Formula  Symmetry  System  Theory  Remark  Result  observed
α-W2ZrO8  -  -  r2SCAN+rVV10  -  compression modulus 101 GPa  bulk modulus 74.5 GPa (alpha, cubic, 300 K, resonant ultrasound)
SrBa2TeO6  R-3, #148  -  HSE06  -  calculated minimum direct band gap 5.55 eV  -
Fe5Mg3Na2O10  P-1, #2  -  r2SCAN+U+rVV10  -  maximum atomic magnetic moment μ_max 3.94 Bohr magnetons; saturation magnetisation μ_0M_s 0.00 T; min(E_non-FM) − E_FM -37 meV per magnetic atom  -
CaCu3Al2  Cmmm  (110) surface  the study of adsorption in HSE06+D4 (starting from r2SCAN's structures)  -  H adsorption energy (HSE06+D4) -0.28 eV; N adsorption energy (HSE06+D4) -0.96 eV; difference in adsorption energies ΔE_ads(H) − ΔE_ads(N) from D4-corrected HSE06 0.67 eV  -
In31CuP31I  R3m, #160  -  PBEsol  -  compression modulus 65 GPa  -
In2SiSe4  I222, #23  (110) slab  r2SCAN+rVV10  -  surface energy σ 0.21 J m-2  -
PbCoHf2  P4/nmm, #129  -  r2SCAN  -  formation enthalpy -0.13 eV per atom  -
orthorhombic CaHfO3  Pnma  (001) surface  r2SCAN+rVV10  -  ionisation energy 6.17 eV  -
Ba3LaRu2Ta2O12  Pn-3m  -  r2SCAN  -  maximum atomic magnetic moment μ_max 0.33 Bohr magnetons; saturation magnetisation μ_0M_s 0.04 T; magnitude of the spin polarization at the Fermi level 100 %; min(E_non-FM) − E_FM 5 meV per magnetic atom  -
TlSmSi  Cmcm, #63  -  r2SCAN+rVV10  -  D_calc 8.73 g cm⁻³; energy relative to the most stable decomposition products 71 meV/atom; density of states at the Fermi level 0.49 per eV per atom  -
Ni2MgO3  Immm, #71  -  HSE06 (on a learned potential's structures, which DFT didn't relax again where its forces were small, with any size correction from that potential's own relaxations, and in HSE06's lattice)  -  HSE06-calculated migration energy E_m of Cu_i along the easiest route 0.18 eV  -
Ir2RuO6  P42/mnm, #136  -  r2SCAN  -  rigidity modulus 109 GPa; Young modulus 290 GPa  -
AlB2-type YSi2  -  -  r2SCAN+rVV10  -  mean atomic volume 18.9 A^3/atom  volume 17.71 Å³/atom (diffraction)
PtBa2O3  Immm, #71  -  G₀W₀@r2SCAN (with r2SCAN's spin-orbit coupling added)  -  calculated lowest direct G₀W₀ quasiparticle gap including SOC 1.97 eV; calculated difference between the direct and fundamental band gaps (G0W0+SOC) 0.06 eV  -
Sc8Pt24B  Pm-3m  -  r2SCAN  -  rigidity modulus 87 GPa; Young modulus 230 GPa  -
Bi2WO6  P321  -  HSE06  -  calculated VBM–CBM gap 3.04 eV  -
CsLuSc2Zr2N6  P-3m1  (0001) surface  r2SCAN  -  E_ads of H2O (r2SCAN) -1.24 eV  -
Ni6GeSi2  P-62m, #189  -  r2SCAN  -  D_calc 8.04 g cm⁻³; energy relative to the most stable decomposition products 28 meV/atom; crystal binding energy relative to isolated atoms 4.99 eV per atom; density of states at the Fermi level 0.32 per eV per atom  -
orthorhombic MgSiN2  Pna21  -  LDA  -  compression modulus 188 GPa  bulk modulus 184 GPa (powder)
GdCd11AsO8S3  P1  -  r2SCAN  -  rigidity modulus 14 GPa; Young modulus 40 GPa  -
Pt5ScSi  P4/mmm, #123  -  PBEsol  -  formation enthalpy -0.97 eV per atom  -
SrNa2GeS4  I-42m, #121  -  r2SCAN  -  electron density-of-states effective mass 0.54 m0; m*_DOS,h 1.50 m0; smallest vertical gap to the next band up among states near the conduction band edge 1.69 eV; minimum directional electron effective mass 0.46 m0; electron effective mass in the heaviest direction 0.62 m0; abs(E_c↑ − E_c↓) 0.00 eV  -
Cu3MoAsSe3  R3m  (10-10) surface  r2SCAN  may be polar  surface energy σ 0.68 J m-2  -
Mo6LiNa3Se8  P-1, #2  -  HSE06  -  calculated VBM–CBM gap 1.82 eV  -